First-principles data

CdHgSTe (R3m) by Stillinger-Weber (force field) -> volume 29 Å^3/atom
Ni2GeSi (Pmc21) by DFT (PBEsol) -> volume 12 Å^3/atom
FeB-type lanthanum monosilicide (Pnma) by DFT (LDA) -> volume 24 Å^3/atom [measured: volume = 25.16 Å³/atom (diffraction)]
GeSnSi2O8 (Immm) by DFT (LDA) -> volume 9 Å^3/atom